Within hybrid DFT (HSE06), BaZnSi (P6_3/mmc, no. 194) is found to have a calculated E_gap of 0.00 eV. Fe4Co3 (I4/mmm, no. 139) (12 GPa) was studied in DFT (PBEsol), where its volume per atom equals 10.4 A^3/atom. monoclinic WO3 (P21/c) (+1% biaxial strain in the (010) plane) was studied in SevenNet-l3i5 (machine-learned potential) (remark: doubtful), where its volume per atom equals 14.6 A^3/atom. In experiments on unstrained WO3 (P21/c), the volume is 13.24 Å³/atom (diffraction). Within DFT (r2SCAN), TiHf2TaSi4 (Pmmm, no. 47) is found to have a longest Hf–neighbour distance in the first coordination sphere of 3.041 Å. Within rev-vdW-DF2, ZrNbSe4 (P2/m, no. 10) (uniaxial [001] strain of -3%) is found to have a DOS within ~0.2 eV of E_F of 0.451 states/eV per atom, a strain energy of 7.466 meV atom⁻¹ and a uniaxial stress σ (positive in tension) of -3.359 GPa. Within PBEsol+DMFT, Co5Pt4 (I4/mmm, no. 139) is found to have a max. long-lived d moment (PM state) of 1.256 μ_B, an instantaneous d-shell moment (maximum over sites) of 1.794 μ_B and a quasiparticle mass enhancement factor m*/m_b of 2.791. Within HSE06+D3, Xe (Im-3m) is found to have a volume per atom of 72.7 A^3/atom. Hf2VS6 (R-3) (at 3 GPa) was studied in HSE12s, where its net magnetic moment μ equals 0.15 Bohr magnetons per atom. Y2AgGe6 (Amm2, no. 38) was studied in DFT-LDA (remark: doubtful: the k-mesh, or the interpolation on it, may be too coarse), where its DOS within ~0.2 eV of E_F equals 0.286 states/eV per atom. Within LAK, Zr4PtCu (I422, no. 97) is found to have a DOS within ~0.2 eV of E_F of 0.951 states/eV per atom. Ru3RhCo6 (P3m1, no. 156) (uniaxial [1-100] strain of +3%) was studied in DFT (r2SCAN) (remark: doubtful), where its net magnetic moment μ equals 1.06 Bohr magnetons per atom. epsilon-Ti2N (P42/mnm) was studied in DFT (PBEsol), where its ΔE_f equals -1.47 eV atom⁻¹. In the lab, it shows a formation enthalpy of -397.4 kJ/mol (handbook value quoted as experimental). Ta5Mn4Ir (P4/mmm, no. 123) (under uniaxial strain of +2.4% in the [110] direction, other dimensions fixed) was studied in hybrid DFT (HSE06), where its DOS within ~0.2 eV of E_F equals 0.424 states/eV per atom. Mg3Y2CuAu (C2) (C2 order) was studied in optB88-vdW (remark: doubtful: it includes the strain energy of another functional's geometry), where its energy per atom referenced to the Amm2 atomic arrangement equals 3.380 meV atom⁻¹. Within DFT (PBEsol), La3Cu (Pnma, no. 62) (+1.5% equibiaxial strain in (001), other strain components zero) is found to have a calculated E_gap of 0.00 eV. Within MS2, Mg5OSe4 (Immm, no. 71) is found to have a volume per atom of 18.0 A^3/atom. Within DFT (PBEsol), ZnAg (Fd-3m, no. 227) is found to have a volume per atom of 15.4 A^3/atom. When ZnAg (Pm-3m) is measured, the volume is 15.72 Å³/atom (diffraction). Bi2S3 (Pccn, no. 56) (+2.4% equibiaxial strain in (001), other strain components zero) was studied in hybrid DFT (HSE06), where its calculated E_gap equals 2.52 eV. When unstrained Bi2S3 (phase not stated) is measured, the band gap is 1.3 eV (direct, approximate). C6H8N8Se8 (C2/m, no. 12) (3 GPa) was studied in r²SCAN+D3(BJ), where its DOS within ~0.4 eV of E_F equals 0.129 states/eV per atom. Within DFT (r2SCAN), CuCd2InS4 (Cm, no. 8) is found to have a volume per atom of 23.3 A^3/atom. Fr2AgF6 (Fm-3m, no. 225) was studied in mBEEF (remark: doubtful: it includes the strain energy of another functional's geometry), where its ΔE_f equals -1.98 eV atom⁻¹. Within TPSSh, GeSi5 (P2/c, no. 13) is found to have a calculated min. direct gap of 1.049 eV. Within DFT (r2SCAN), Ba2BiTaO6 (R-3, no. 148) (4 GPa) is found to have a volume per atom of 15.4 A^3/atom. D1a WNi4 was studied in OFR2, where its DOS within ~0.2 eV of E_F equals 0.929 states/eV per atom. CuCo2GaTe4 (I-42m, no. 121) was studied in rSCAN (remark: not the ground state; doubtful), where its DOS within ~0.2 eV of E_F equals 0.799 states/eV per atom. Hf2BAs (Cmcm, no. 63) was studied in hybrid DFT (HSE06), where its DOS within ~0.2 eV of E_F equals 0.257 states/eV per atom. Within HSE12s, Rh7Zn (Fm-3m, no. 225) is found to have a softest optical mode frequency at q = 0 (negative if unstable) of 120.9 1/cm. TiIrCo4 (F-43m, no. 216) was studied in MS-B86bl (remark: doubtful), where its DOS within ~0.2 eV of E_F equals 0.930 states/eV per atom, its DOS spin polarization near E_F equals -49.91 % and its highest spin moment of any atom equals 1.651 μ_B. WMoO6 (P3m1) (P3m1 order with 33% unlike pairs) was studied in DFT (PBEsol), where its calculated E_gap equals 1.55 eV. Within TASK, InSbSeTe2 (R3m, no. 160) is found to have an onset energy of strong light absorption (abs. coeff. 10/μm) of 1.628 eV, a reflectance (589 nm) of 48.93 %, an index of refraction at 589 nm of 3.885, an extinction coefficient at 589 nm of 2.562, an index of refraction at 193 nm of 1.133 and an extinction coefficient at 193 nm of 1.500. Li2HgGeS2Se2 (Fmm2) (+1% biaxial strain in the (001) plane) was studied in GLLB-SC (remark: doubtful), where its hole eff. mass (directional harmonic avg.) equals 0.649 m0. V3SnO8 (P2) (+1.5% biaxial strain in the (100) plane) was studied in hybrid DFT (HSE06), where its highest spin moment of any atom equals 1.050 μ_B.